Computed values

## hexagonal diiron phosphide
AM05 results
mean atomic volume: 10.5 Å^3/atom
experimental value: volume 11.42 Å³/atom (85 K, diffraction)

## Li (space group Im-3m)
BLYP results
mean atomic volume: 20.0 Å^3/atom
experimental value: volume 21.63 Å³/atom (293 K, diffraction)

## B2 YIr
DFT-r2SCAN results
mean atomic volume: 20.0 Å^3/atom
experimental value: volume 19.65 Å³/atom (diffraction)

## MnNi (space group P4/mmm)
revTPSS results
mean atomic volume: 11.2 Å^3/atom
experimental value: volume 11.89 Å³/atom (diffraction)

## Co2FeGa (space group Fm-3m)
DFT-r2SCAN results
mean atomic volume: 11.4 Å^3/atom
experimental value: volume 11.80 Å³/atom (diffraction)

## α-caesium chloride
LAK results
mean atomic volume: 35.3 Å^3/atom
experimental value: volume 35.04 Å³/atom (diffraction)

## Swarts reagent (space group Ama2)
AM05 results
mean atomic volume: 18.2 Å^3/atom
experimental value: volume 16.76 Å³/atom (diffraction)

## MgCu2 (space group Fd-3m)
MS2 results
mean atomic volume: 13.9 Å^3/atom
experimental value: volume 14.42 Å³/atom (diffraction)

## Ba3InS4Cl (space group I4/mcm)
r2SCANh results
mean atomic volume: 28.4 Å^3/atom
experimental value: volume 27.93 Å³/atom (296 K, diffraction)

## RTP (RTP)
DFT-HSE06 results
mean atomic volume: 14.0 Å^3/atom
experimental value: volume 13.91 Å³/atom (293 K, diffraction)

## Cu2NiSn (space group Fm-3m)
vdW-DF2 results
mean atomic volume: 15.6 Å^3/atom
experimental value: volume 13.26 Å³/atom (diffraction)

## rock salt potassium iodide
LAK results
mean atomic volume: 43.8 Å^3/atom
experimental value: volume 43.78 Å³/atom (diffraction)

## Dy4GaSbS9 (space group Aea2)
r2SCAN0 results
mean atomic volume: 21.8 Å^3/atom
experimental value: volume 21.73 Å³/atom (293 K, diffraction)

## CaWO4 (space group I41/a)
rVV10 results
mean atomic volume: 13.2 Å^3/atom
experimental value: volume 13.03 Å³/atom (diffraction)

## disodium hexatitanate (space group C2/m)
MS2 results
mean atomic volume: 12.2 Å^3/atom
experimental value: volume 12.20 Å³/atom (diffraction)

## RbOs2O6 (space group Fd-3m)
DFT-PBE results
mean atomic volume: 14.8 Å^3/atom
experimental value: volume 14.37 Å³/atom (300 K, diffraction)